1. rhombohedral MgMn4S6 [R-3, rhombohedral]: DFT-PBEsol lattice parameter along the a axis 5.863 Å, unit-cell parameter c 16.88 Å, density 4.327 g/cm^3, avg. NN distance rNN 2.359 Å
2. orthorhombic Li2MnOF4 [Cmc21, orthorhombic]: PBE+U lattice parameter along the a axis 3.674 Å, lattice constant b 9.765 Å, unit-cell parameter c 10.08 Å
3. rhombohedral MgCdSn2O6 [R3, rhombohedral]: DFT-PBEsol lattice parameter along the a axis 5.398 Å, unit-cell parameter c 14.43 Å, density 6.434 g/cm^3, avg. NN distance rNN 2.071 Å, shortest O nearest-neighbour distance 2.048 Å, longest O bond length in the first coordination shell 2.202 Å
4. orthorhombic Co4Pt2TiNiAl8 [Imm2, orthorhombic]: DFT-PBE lattice parameter along the a axis 6.561 Å, lattice constant b 7.975 Å, unit-cell parameter c 8.031 Å, density 7.495 g/cm^3, avg. NN distance rNN 2.496 Å, shortest Ni nearest-neighbour distance 2.435 Å
5. hexagonal SmNi3Si2 [P6/mmm, hexagonal]: DFT-PBE lattice parameter along the a axis 5.224 Å, unit-cell parameter c 3.637 Å
6. rhombohedral CuGaAsCl [R3m, rhombohedral]: PBE+D3(BJ) lattice parameter along the a axis 4.048 Å, unit-cell parameter c 19.70 Å, density 4.341 g/cm^3, avg. NN distance rNN 2.427 Å
7. otavite (cadmium carbonate), (0001) biaxial strain, ε = +4.5%: DFT-PBEsol lattice parameter along the a axis 5.183 Å, unit-cell parameter c 15.13 Å, density 4.880 g/cm^3, avg. NN distance rNN 1.509 Å, shortest C nearest-neighbour distance 1.300 Å, longest C bond length in the first coordination shell 1.300 Å [experimental value: unstrained CdCO3 (calcite type, R-3c): a = 4.923, c = 16.287 Å; unstrained CdCO3 (otavite, R-3c): density 5.024 g/cm³ (X-ray cell)]
8. hexagonal GdCdBi2 [P6/mmm, hexagonal]: PBE+U lattice parameter along the a axis 13.83 Å, unit-cell parameter c 4.443 Å
9. monoclinic cobalt diantimonide [P21/c, monoclinic], +1% uniaxial strain parallel to [100]: DFT-PBE lattice parameter along the a axis 6.596 Å, lattice constant b 6.401 Å, unit-cell parameter c 6.575 Å, density 8.165 g/cm^3, avg. NN distance rNN 2.541 Å, shortest Co nearest-neighbour distance 2.516 Å [experimental value: CoSb2 (P21/c): a = 6.508, b = 6.388, c = 6.543 Å (powder, on the paper's own axes); unstrained CoSb2 (P21/c): density 8.34 g/cm³ (300 K)]
10. hexagonal ZrRuSi [P-62m, hexagonal]: DFT-PBEsol lattice parameter along the a axis 6.646 Å, unit-cell parameter c 3.668 Å, density 7.824 g/cm^3, avg. NN distance rNN 2.563 Å, shortest Zr nearest-neighbour distance 2.714 Å, longest Zr bond length in the first coordination shell 3.020 Å [experimental value: a = 6.684, c = 3.672 Å (Fe2P type, 298 K)]
11. In3Ga [Cmmm], -1.5% biaxial strain in the (100) plane: DFT-r2SCAN lattice parameter along the a axis 6.385 Å, lattice constant b 9.447 Å, unit-cell parameter c 3.174 Å, density 7.185 g/cm^3, avg. NN distance rNN 3.174 Å, shortest In nearest-neighbour distance 3.174 Å
12. tetragonal FeCo3PtNi3 [P-4m2, tetragonal], -0.8% uniaxial strain parallel to [001]: DFT-PBEsol lattice parameter along the a axis 3.585 Å, unit-cell parameter c 6.919 Å, density 11.28 g/cm^3, avg. NN distance rNN 2.470 Å, shortest Pt nearest-neighbour distance 2.532 Å, longest Pt bond length in the first coordination shell 2.535 Å
13. tetragonal MgCd2ZnSe4 [I-4, tetragonal], (001) biaxial strain, ε = +2.4%: DFT-PBE lattice parameter along the a axis 6.176 Å, unit-cell parameter c 11.65 Å, density 4.710 g/cm^3, avg. NN distance rNN 2.567 Å, shortest Mg nearest-neighbour distance 2.604 Å, longest Mg bond length in the first coordination shell 2.604 Å
14. monoclinic GeSi3O8 [C2, monoclinic], -3% uniaxial strain parallel to [001]: DFT-PBEsol lattice parameter along the a axis 7.107 Å, lattice constant b 7.100 Å, unit-cell parameter c 6.800 Å, density 2.758 g/cm^3, avg. NN distance rNN 1.634 Å, shortest O nearest-neighbour distance 1.620 Å
15. orthorhombic NaLiMn4O8 [Pmmn, orthorhombic]: PBE+U lattice parameter along the a axis 5.785 Å, lattice constant b 11.07 Å, unit-cell parameter c 5.274 Å
16. delafossite CuRhO2 [R-3m, rhombohedral]: DFT-PBEsol lattice parameter along the a axis 3.071 Å, unit-cell parameter c 16.95 Å, density 7.143 g/cm^3, avg. NN distance rNN 1.879 Å, shortest Rh nearest-neighbour distance 2.034 Å, longest Rh bond length in the first coordination shell 2.034 Å [experimental value: a = 3.082, c = 17.094 Å (powder X-ray diffraction at room temperature)]